{"formula": "trigonal SnZn₂Se₂Te", "sg": "P3m1", "xc": "rev-vdW-DF2", "density [g/cm³]": 5.512, "mean nearest-neighbour distance [Å]": 2.605, "unit-cell parameter a [Å]": 4.071, "cell parameter along the c axis [Å]": 11.23, "average Zn-site bond length (6 nearest neighbors) [Å]": 3.011}
{"formula": "vacancy-ordered double perovskite rubidium hexachlorotitanate", "experimental value": "density = 2.92 g/cm³ (298 K), a = 9.94 Å (K2PtCl6 type (J1_1))", "xc": "PBE", "density [g/cm³]": 2.692, "mean nearest-neighbour distance [Å]": 2.642, "unit-cell parameter a [Å]": 10.21, "average Ti-site bond length (6 nearest neighbors) [Å]": 2.364}
{"formula": "spinel copper cobaltite", "case": "+0.8% biaxial strain in the (001) plane", "xc": "PBE", "density [g/cm³]": 6.055, "mean nearest-neighbour distance [Å]": 1.924, "shortest bond length from O to its first coordination sphere [Å]": 1.915, "distance from O to its farthest first-shell neighbor [Å]": 1.973, "(001) out-of-plane strain [%]": -1.182}
{"formula": "RuCo", "sg": "R-3m", "xc": "r2SCAN", "density [g/cm³]": 10.66, "mean nearest-neighbour distance [Å]": 2.585, "unit-cell parameter a [Å]": 2.619, "cell parameter along the c axis [Å]": 12.58, "average Ru-site bond length (12 nearest neighbors) [Å]": 2.602}
{"formula": "tetragonal PtGe₂ (platinum digermanide)", "sg": "I4/mmm", "xc": "r2SCAN", "density [g/cm³]": 11.00, "mean nearest-neighbour distance [Å]": 2.561, "unit-cell parameter a [Å]": 3.632, "cell parameter along the c axis [Å]": 7.792, "shortest interatomic distance involving Pt [Å]": 2.634}
{"formula": "hcp nickel", "experimental value": "a = 2.49 Å (α, hcp); Ni (Fm-3m): density = 8.902 g/cm³ (at STP)", "xc": "PBEsol", "density [g/cm³]": 9.370, "mean nearest-neighbour distance [Å]": 2.446, "unit-cell parameter a [Å]": 2.446, "cell parameter along the c axis [Å]": 4.014, "shortest interatomic distance involving Ni [Å]": 2.446}
{"formula": "monoclinic Ta₄WC₅", "sg": "C2/m", "xc": "PBEsol", "density [g/cm³]": 14.86, "mean nearest-neighbour distance [Å]": 2.196, "unit-cell parameter a [Å]": 10.38, "unit-cell edge length b [Å]": 3.124, "cell parameter along the c axis [Å]": 7.667, "lattice parameter β (conventional cell) [degrees]": 119.5}
{"formula": "monoclinic CrMo₃O₁₂", "sg": "Pm", "xc": "rev-vdW-DF2", "density [g/cm³]": 4.413, "mean nearest-neighbour distance [Å]": 1.740, "unit-cell parameter a [Å]": 3.945, "unit-cell edge length b [Å]": 3.638, "cell parameter along the c axis [Å]": 13.94, "lattice parameter β (conventional cell) [degrees]": 90.00}
{"formula": "orthorhombic ZrMoSi₂", "sg": "Pmm2", "xc": "r2SCAN", "density [g/cm³]": 6.134, "mean nearest-neighbour distance [Å]": 2.624, "unit-cell parameter a [Å]": 3.252, "unit-cell edge length b [Å]": 4.069, "cell parameter along the c axis [Å]": 4.979, "average Zr-site bond length (12 nearest neighbors) [Å]": 2.933}
{"formula": "tetragonal Hg₅S₄Se", "sg": "I4̄m2", "xc": "PBEsol", "density [g/cm³]": 7.670, "mean nearest-neighbour distance [Å]": 2.563, "unit-cell parameter a [Å]": 4.206, "cell parameter along the c axis [Å]": 29.62, "average Hg-site bond length (4 nearest neighbors) [Å]": 2.573}
{"formula": "trigonal WTaS₃Se", "sg": "P3m1", "xc": "PBE+D3(BJ)", "density [g/cm³]": 7.982, "mean nearest-neighbour distance [Å]": 2.457, "unit-cell parameter a [Å]": 3.256, "cell parameter along the c axis [Å]": 12.23, "average Ta-site bond length (6 nearest neighbors) [Å]": 2.508}
{"formula": "monoclinic TaNbS₅", "sg": "P2₁/m", "xc": "r2SCAN", "density [g/cm³]": 3.557, "mean nearest-neighbour distance [Å]": 2.257, "unit-cell parameter a [Å]": 6.104, "unit-cell edge length b [Å]": 4.578, "cell parameter along the c axis [Å]": 14.51, "lattice parameter β (conventional cell) [degrees]": 90.10}
{"formula": "Ga4TeSeS2", "sg": "Fmm2", "xc": "PBEsol", "density [g/cm³]": 5.043, "mean nearest-neighbour distance [Å]": 2.549, "unit-cell parameter a [Å]": 6.197, "unit-cell edge length b [Å]": 10.70, "cell parameter along the c axis [Å]": 10.91, "d_avg (Ga site to first-shell neighbours) [Å]": 2.980}
{"formula": "trigonal PbSi₃C₂Ge₂", "sg": "P3m1", "xc": "r2SCAN+rVV10", "density [g/cm³]": 5.824, "mean nearest-neighbour distance [Å]": 2.146, "unit-cell parameter a [Å]": 3.181, "cell parameter along the c axis [Å]": 14.99, "d_avg (Pb site to first-shell neighbours) [Å]": 2.442}
{"formula": "monoclinic BiSbTe₃", "sg": "C2/m", "xc": "r2SCAN+D3(BJ)", "density [g/cm³]": 6.985, "mean nearest-neighbour distance [Å]": 2.905, "unit-cell parameter a [Å]": 15.64, "unit-cell edge length b [Å]": 4.293, "cell parameter along the c axis [Å]": 10.14, "lattice parameter β (conventional cell) [degrees]": 95.11}
{"formula": "Al4PAs3", "sg": "Pc", "xc": "PBEsol", "density [g/cm³]": 3.389, "mean nearest-neighbour distance [Å]": 2.414, "unit-cell parameter a [Å]": 6.891, "unit-cell edge length b [Å]": 7.960, "cell parameter along the c axis [Å]": 6.890, "lattice parameter β (conventional cell) [degrees]": 109.4}
{"formula": "MgPbO2", "sg": "Amm2", "xc": "PBE+D3(BJ)", "density [g/cm³]": 7.683, "mean nearest-neighbour distance [Å]": 2.154, "unit-cell parameter a [Å]": 3.085, "unit-cell edge length b [Å]": 3.074, "cell parameter along the c axis [Å]": 12.01, "average Pb-site bond length (5 nearest neighbors) [Å]": 2.534}
{"formula": "rhombohedral molybdenum diselenide", "experimental value": "a = 3.292, c = 19.392 Å (3-layer polytype, powder); MoSe2 (hexagonal, P63/mmc): density = 6.9 g/cm³ (298 K)", "xc": "rVV10", "density [g/cm³]": 6.598, "mean nearest-neighbour distance [Å]": 2.569, "unit-cell parameter a [Å]": 3.360, "cell parameter along the c axis [Å]": 19.60, "average Se-site bond length (3 nearest neighbors) [Å]": 2.570}
{"formula": "trigonal CdZn₂S₃", "sg": "P3m1", "xc": "PBE", "density [g/cm³]": 4.250, "mean nearest-neighbour distance [Å]": 2.387, "unit-cell parameter a [Å]": 3.955, "cell parameter along the c axis [Å]": 9.789, "average S-site bond length (4 nearest neighbors) [Å]": 2.433}
{"formula": "trigonal K₄SbNbO₆", "sg": "P3", "xc": "PBE", "density [g/cm³]": 3.579, "mean nearest-neighbour distance [Å]": 2.193, "unit-cell parameter a [Å]": 6.164, "cell parameter along the c axis [Å]": 6.585, "average Nb-site bond length (3 nearest neighbors) [Å]": 1.860}
{"formula": "trigonal Cd₂AsI", "sg": "P3m1", "xc": "PBE", "density [g/cm³]": 4.921, "mean nearest-neighbour distance [Å]": 2.714, "unit-cell parameter a [Å]": 4.570, "cell parameter along the c axis [Å]": 7.960, "average I-site bond length (4 nearest neighbors) [Å]": 3.223}
{"formula": "tetragonal scheelite bismuth vanadate", "case": "started as C2/c", "experimental value": "a = 5.147, c = 11.722 Å (tetragonal scheelite type); BiVO4 (pucherite, Pbcn): density = 6.69 g/cm³", "xc": "PBE", "density [g/cm³]": 6.838, "mean nearest-neighbour distance [Å]": 1.859, "unit-cell parameter a [Å]": 5.171, "cell parameter along the c axis [Å]": 11.77, "shortest interatomic distance involving Bi [Å]": 2.453}
{"formula": "Y2GaAlN4", "sg": "P2/m", "xc": "PBEsol", "density [g/cm³]": 5.941, "mean nearest-neighbour distance [Å]": 2.210, "unit-cell parameter a [Å]": 5.429, "unit-cell edge length b [Å]": 3.233, "cell parameter along the c axis [Å]": 5.611, "lattice parameter β (conventional cell) [degrees]": 110.3}
{"formula": "monoclinic InGaAl₂Se₆", "sg": "Cm", "xc": "LDA", "density [g/cm³]": 4.447, "mean nearest-neighbour distance [Å]": 2.414, "unit-cell parameter a [Å]": 16.46, "unit-cell edge length b [Å]": 3.752, "cell parameter along the c axis [Å]": 10.37, "lattice parameter β (conventional cell) [degrees]": 123.8}
{"formula": "hexagonal CuMg₄As₃", "sg": "P6̄m2", "xc": "PBEsol", "density [g/cm³]": 3.801, "mean nearest-neighbour distance [Å]": 2.644, "unit-cell parameter a [Å]": 4.384, "cell parameter along the c axis [Å]": 10.12, "d_avg (Mg site to first-shell neighbours) [Å]": 2.903}
{"formula": "orthorhombic ZnSnO₂", "sg": "Imma", "xc": "PBE", "density [g/cm³]": 4.749, "mean nearest-neighbour distance [Å]": 2.077, "unit-cell parameter a [Å]": 5.534, "unit-cell edge length b [Å]": 5.595, "cell parameter along the c axis [Å]": 9.762, "average Zn-site bond length (4 nearest neighbors) [Å]": 2.019}
{"formula": "cubic In₃GaN₄", "sg": "P4̄3m", "case": "+0.75% biaxial strain in the (001) plane", "xc": "PBEsol", "density [g/cm³]": 6.752, "mean nearest-neighbour distance [Å]": 2.045, "shortest bond length from N to its first coordination sphere [Å]": 1.978, "distance from N to its farthest first-shell neighbor [Å]": 2.158, "(001) out-of-plane strain [%]": -0.992}
{"formula": "hexagonal Hf₄GaAlC₂", "sg": "P6̄m2", "xc": "PBEsol", "density [g/cm³]": 10.77, "mean nearest-neighbour distance [Å]": 2.423, "unit-cell parameter a [Å]": 3.247, "cell parameter along the c axis [Å]": 14.10, "average Hf-site bond length (3 nearest neighbors) [Å]": 2.246}
{"formula": "NbMoO5", "sg": "I4mm", "xc": "r2SCAN", "density [g/cm³]": 3.503, "mean nearest-neighbour distance [Å]": 1.868, "unit-cell parameter a [Å]": 5.230}
{"formula": "Sn4SSeTe2", "sg": "Pm", "xc": "r2SCAN+rVV10", "density [g/cm³]": 6.009, "mean nearest-neighbour distance [Å]": 2.822, "unit-cell parameter a [Å]": 6.289, "unit-cell edge length b [Å]": 4.309, "cell parameter along the c axis [Å]": 8.691, "lattice parameter β (conventional cell) [degrees]": 99.28}
{"formula": "cubic MnAl (manganese aluminum)", "sg": "Pm3̄m", "experimental value": "a = 2.98 Å (CsCl type); MnAl (τ (L1_0), P4/mmm): density = 5.2 g/cm³", "xc": "PBE", "density [g/cm³]": 5.311, "mean nearest-neighbour distance [Å]": 2.553, "unit-cell parameter a [Å]": 2.948, "average Mn-site bond length (8 nearest neighbors) [Å]": 2.553}
{"formula": "Heusler TiCo₂Mn", "xc": "PBE", "density [g/cm³]": 7.362, "mean nearest-neighbour distance [Å]": 2.528, "unit-cell parameter a [Å]": 5.839, "average Mn-site bond length (8 nearest neighbors) [Å]": 2.528}